Within hybrid DFT (HSE06), tetragonal Nb₈Ag [I4/mmm] (+1% biaxial strain in the (001) plane) is found to have an average volume per atom of 18.0 Å³ per atom.
Sr3Ga2O6 [I4/mmm] was studied in HISS, where its theoretical minimum direct band gap equals 4.554 eV.
FeB-type manganese monoboride [Pnma] was studied in DFT-PBEsol, where its average volume per atom equals 8.1 Å³ per atom. When it is measured, the volume is 8.58 Å³/atom (diffraction).
Within DFT-PBEsol, LuScTi4Co6 [I4/mmm] is found to have a density of states within about 0.4 eV of the Fermi energy of 0.939 states/eV per atom, a DOS spin polarization near E_F of -1.53 %, a polycrystalline shear modulus in the Voigt-Reuss-Hill approximation of 51.76 GPa, an E_VRH of 139.5 GPa, a maximum local spin moment of 0.229 Bohr magnetons and a ΔH_mix relative to ScTi₂Co₃ (P4/mmm) and LuTi₂Co₃ (P4/mmm) of 1.634 meV per atom.
MgHg3S4 [I-42m] was studied in DFT-PBEsol, where its lowest zone-center optical phonon frequency (negative if imaginary) equals 28.45 cm-1.
cubic Cs₂PbBr₆ [Fm-3m] was studied in DFT (r2SCAN), where its enthalpy of formation equals -1.44 eV atom⁻¹.
delafossite LaCuO₂ [R-3m] was studied in DFT (r2SCAN) (remark: without LO-TO splitting), where its top zone-centre optical mode equals 652 cm-1. In the lab, LaCuO2 (R-3m) shows a highest zone-centre phonon of 652 cm⁻¹ (3-layer polytype, powder, Raman).
Within hybrid DFT (HSE06), cubic Cu₃SbS₄ [P-43m] is found to have a bulk modulus K of 71 GPa.
Within hybrid DFT (HSE06), rhombohedral PbSnSSe [R-3m] is found to have a theoretical minimum direct band gap of 0.225 eV.
orthorhombic Al₅PAs₂Sb₂ [Imm2] was studied in HSE12s, where its conduction-band effective mass equals 0.27 m_0.
Within MS1, orthorhombic MgZnSn₂O₆ [Imm2] is found to have a conduction-band effective mass of 0.28 m_0.
Within HISS, Mn2CoIn [F-43m] (remark: not the ground state) is found to have a density of states within about 0.2 eV of the Fermi energy of 0.419 states/eV per atom, a DOS spin polarization near E_F of -59.90 % and a maximum local spin moment of 4.557 Bohr magnetons.
CaPdBr5 [C2/c] was studied in SevenNet-0 (machine-learned potential), where its lowest zone-center optical phonon frequency (negative if imaginary) equals -107.7 cm-1.
rhombohedral Sr₃VPO₈ [R3m] was studied in DFT (r2SCAN), where its harmonic mean of the directional hole effective masses equals 2.500 m_0.
hexagonal Pt₆Ge₂Si [P-62m] was studied in DFT-PBEsol, where its bulk modulus K equals 218 GPa.
orthorhombic SrEuPt₂Ge₆ [Amm2] was studied in DFT-PBEsol, where its density of states within about 0.2 eV of the Fermi energy equals 0.493 states/eV per atom, its DOS spin polarization near E_F equals 34.35 %, its polycrystalline shear modulus in the Voigt-Reuss-Hill approximation equals 37.35 GPa, its E_VRH equals 98.90 GPa, its maximum local spin moment equals 6.767 Bohr magnetons and its Poisson's ratio (Voigt–Reuss–Hill average) equals 0.324.
tetragonal YNi₂Si₂ [I4/mmm] was studied in r2SCAN+SOC, where its average volume per atom equals 14.8 Å³ per atom. Experimentally, it has a volume of 14.97 Å³/atom (diffraction).
tetragonal Ba₄SbTe₂Br [I4/mmm] was studied in DFT (r2SCAN), where its average volume per atom equals 43.3 Å³ per atom.
Within DSH, hexagonal ordered Mg₀.₇₅Zn₀.₂₅O [P-6m2] (+0.75% biaxial strain in the (0001) plane) is found to have a theoretical minimum direct band gap of 6.029 eV.
Within vdW-DF-cx, Ta2VC [P63/mmc] is found to have an average volume per atom of 13.9 Å³ per atom.
Within DFT-PBEsol, tetragonal LiTaN₂ [I-42d] is found to have a theoretical band-gap energy of 1.98 eV.
Within r2SCAN+SOC, cubic LiBa₂TiO₆ [Fm-3m] is found to have a theoretical band-gap energy of 0.00 eV.
Within MACE-MPA-0 (machine-learned potential), tetragonal Sc₄NbV₃Si₄ [I-42m] (remark: doubtful: the cell and its end members may not have kept one structure) is found to have a ΔH_mix relative to ScNbSi (P4/nmm) and ScVSi (P4/nmm) of -6.400 meV per atom.
Within HSE06+BSE, cubic ordered Ga₀.₂₅Al₀.₇₅N [P-43m] (at 5 GPa) is found to have a refractive index at 589 nm including excitonic effects of 2.239.
Within hybrid DFT (HSE06), SnSeS4 [P2/m] (at 8 GPa) is found to have a theoretical minimum direct band gap of 2.045 eV.
Within DFT-PBEsol, tetragonal aluminium monoxycarbide [P-4m2] (remark: without LO-TO splitting) is found to have a top zone-centre optical mode of 803 cm-1.
Within PET-OMat-S (machine-learned potential), LiN3 [R-3m] (remark: doubtful: the cell is unstable against strain in DFT) is found to have a polycrystalline shear modulus in the Voigt-Reuss-Hill approximation of 15.61 GPa, an E_VRH of 40.43 GPa, a c11 of 45.99 GPa, a c12 of 13.74 GPa, a c13 of 15.01 GPa and a c33 of 155.0 GPa.
Within SevenNet-0 (machine-learned potential), trigonal SrCaAu₂Ga₂ [P-3m1] is found to have a polycrystalline shear modulus in the Voigt-Reuss-Hill approximation of 15.26 GPa, an E_VRH of 41.35 GPa, a c11 of 87.35 GPa, a c12 of 51.82 GPa, a c13 of 32.80 GPa and a c33 of 48.70 GPa.
monoclinic Ta₅Pt [P2/m] was studied in MACE-MPA-0 (machine-learned potential), where its average volume per atom equals 17.8 Å³ per atom.
Within hybrid DFT (HSE06), tetragonal zinc silicon diphosphide [P-4m2] is found to have a theoretical band-gap energy of 1.47 eV. As measured, ZnSiP2 (I-42d) has a band gap of 2.14 eV (124 K, pseudodirect or indirect, weak, E perpendicular to c, possibly defect-related, absorption).
tetragonal HfZr₄Ag [P4/mmm] was studied in PET-OMAD-S (machine-learned potential), where its enthalpy of formation equals -0.03 eV atom⁻¹.
Within DFT (LDA), monoclinic bismuth thiobromide [P2₁/m] (remark: without LO-TO splitting) is found to have a top zone-centre optical mode of 259 cm-1. Measurements on BiSBr (Pnma) find a highest zone-centre phonon of 287 cm⁻¹ (at room temperature, by Raman spectroscopy, on crystals).